formula & symmetry & functional & remark & result & measured \\
\hline
trigonal Al$_{2}$B$_{4}$N$_{5}$As & No. 156 & optB88-vdW & - & density of states within about 0.4 eV of the Fermi energy 0.153 states/eV per atom & - \\
orthorhombic Au$_{2}$CuIn & No. 47 & PBEsol & doubtful: the k-mesh, or the interpolation on it, may be too coarse & b-axis lattice constant 4.062 Å; lattice constant c 4.116 Å & - \\
trigonal RuZrMo$_{4}$N$_{6}$ & No. 156 & r²SCAN & - & density of states within about 0.4 eV of the Fermi energy 0.519 states/eV per atom & - \\
alpha-Sn & Fd-3m & PBE & without LO-TO splitting & highest Γ-point phonon frequency 173 cm-1 & Sn (alpha (diamond cubic), Fd-3m): highest zone-centre phonon = 196.7 cm⁻¹ (film, 300 K, Raman mapping) \\